Simulation summary

| crystal | symmetry | case | method | remark | result | measured |
|---|---|---|---|---|---|---|
| W5Sn | Cmmm | - | RPA@r2SCAN | - | energy of formation 0.32 eV per atom | - |
| tetragonal Sr<sub>2</sub>Pd<sub>3</sub>CuBi<sub>4</sub> | P-4m2, tetragonal | - | r2SCAN meta-GGA | - | volume 25.4 Å³ per atom | - |
| trigonal SrMg<sub>2</sub>Sb<sub>2</sub>O<sub>8</sub> | P-3, trigonal | - | DFT (PBEsol) | doubtful: two programs disagree under PBEsol | lowest optical phonon at the zone centre (negative if imaginary) 28.36 cm⁻¹ | - |
| double perovskite La<sub>2</sub>FeCoO<sub>6</sub> | R-3, rhombohedral | - | HSE06+BSE | doubtful | binding energy of the lowest direct exciton 0.683 eV | - |
| rhombohedral Mg<sub>2</sub>PdCu<sub>3</sub> | R-3m, rhombohedral | - | PET-OMat-S (machine-learned potential) | - | volume 15.1 Å³ per atom | - |
| monoclinic Cu<sub>3</sub>Al<sub>2</sub>InSe<sub>6</sub> | C2, monoclinic | - | r2SCAN+D3(BJ) | - | volume 21.9 Å³ per atom | - |
| tetragonal MgZrRuRh | P-42m, tetragonal | - | HSE06 hybrid DFT | - | density of states within about 0.4 eV of the Fermi level 0.380 states/eV per atom | - |
| cubic LiCoC<sub>4</sub>O<sub>4</sub> | P-43m, cubic | at a pressure of 2 GPa | HSE06 hybrid DFT | - | computed smallest direct gap 5.482 eV | - |
| Nd2CuO4 | I4/mmm | - | DFT (PBEsol) | - | volume 12.7 Å³ per atom | volume = 13.45 Å³/atom (20 K, diffraction) |
| rhombohedral ScIn<sub>2</sub>BN<sub>4</sub> | R3m, rhombohedral | - | mTASK | - | computed smallest direct gap 1.321 eV | - |
| orthorhombic mercuric chloride | Pnma, orthorhombic | +3% (100) biaxial strain | PET-OMat-S+D3(BJ) (machine-learned potential) | - | energy relative to the unstrained cell 3.287 meV/atom; mean in-plane stress, positive in tension 0.566 GPa | - |
| orthorhombic zinc metasilicate | Pmma, orthorhombic | - | r2SCAN+rVV10 | - | energy of formation -2.44 eV per atom | ZnSiO3 (phase not stated): formation enthalpy = -1260 kJ/mol (298 K) |
| hexagonal BaMgAu | P-62m, hexagonal | -1.5% strain applied along the [11-20] axis | r2SCAN meta-GGA | - | energy relative to the unstrained cell -2.371 meV/atom; uniaxial stress, positive in tension -0.136 GPa | - |
| tetragonal Nb<sub>2</sub>Se | P4/nmm, tetragonal | -1% (001) biaxial strain | GFN1-xTB (tight binding) | doubtful: it relaxed to a cell whose proportions differ from the given one's by over 8% | volume 17.2 Å³ per atom | unstrained Nb2Se (C2/m): volume = 18.51 Å³/atom (diffraction) |
| ZnInPTe | R3m | - | BLYP | without LO-TO splitting | top optical phonon 289 cm⁻¹ | - |
| tetragonal MgCu<sub>2</sub>SnTe<sub>4</sub> | I-42m, tetragonal | - | r2SCAN meta-GGA | - | volume 30.0 Å³ per atom | - |